Calculated properties

Q: What does HSEsol give for an isolated sheet of Bi2Te3 (dibismuth tritelluride) (space group R-3m) (2-layer stack)?
A: The calculated energy gap is 0.81 eV.
As measured, Bi2Te3 (R-3m) has a band gap of 0.1 eV (film, 2 layers, Scanning tunnelling spectroscopy).

Q: What does DFT-LDA give for InN5Sc3Y(110) (space group I4mm) (4.6-Å-thick slab)?
A: The calculated energy gap is 0.79 eV.

Task: estimate the HSEsol result for LaO6Sc2Y (space group Pmn2_1).
Answer: calculated energy gap 6.07 eV

Task: estimate the DFT (PBE) result for the (001) surface of MgPb (space group C2/m) (21.4 Å film).
Answer: calculated energy gap 0.00 eV

Task: estimate the HSE06@PBE result for GaInN2(010) (space group Pmc2_1) (5.9-Å-thick slab).
Answer: calculated energy gap 1.73 eV
Experimentally, In0.5Ga0.5N (alloy, wurtzite, P63mc) has a band gap of 1.75 eV (film, 295 K, optical absorption).

Task: estimate the DFT-LDA result for Zn2InGaAl2O8 (space group C2/m).
Answer: calculated energy gap 2.45 eV

Task: estimate the PBE0 result for AlGaIn2O6 (space group R3).
Answer: calculated energy gap 4.21 eV

Task: estimate the HSE06@PBE result for GeSi8Sn3 (space group C2).
Answer: calculated energy gap 0.83 eV

Task: estimate the DFT (PBE) result for Ge3N4O2Si (space group P1).
Answer: calculated energy gap 3.09 eV

Task: estimate the DFT (PBE) result for YTi3O6 (space group R3).
Answer: calculated energy gap 0.00 eV

Q: What does DFT (PBEsol) give for the (110) surface of CuInTe2 (space group I-42d) (4.4 Å film)?
A: The calculated energy gap is 0.95 eV.
Measurements on bulk CuInTe2 (I-42d) find a band gap of 1.06 eV.

Q: What does B3LYP give for Mg2SeTe3Zn2 (space group Pm)?
A: The calculated energy gap is 2.13 eV.

Task: estimate the r²SCAN+D4 result for BiS2Sb3SeTe3 (space group Cm).
Answer: calculated energy gap 0.68 eV

Q: What does DFT (PBE) give for a film, in (11-20) orientation, of TaN (tantalum(III) nitride) (~10 Å thick, outermost Ta replaced by Mo)?
A: The calculated energy gap is 0.00 eV.

Task: estimate the DFT-LDA result for CdTe2Zn(11-20) (space group P3m1) (8.8-Å-thick slab).
Answer: calculated energy gap 1.63 eV

Q: What does revPBE+D3(BJ) give for As3Ga2In (space group Imm2)?
A: The calculated energy gap is 0.28 eV.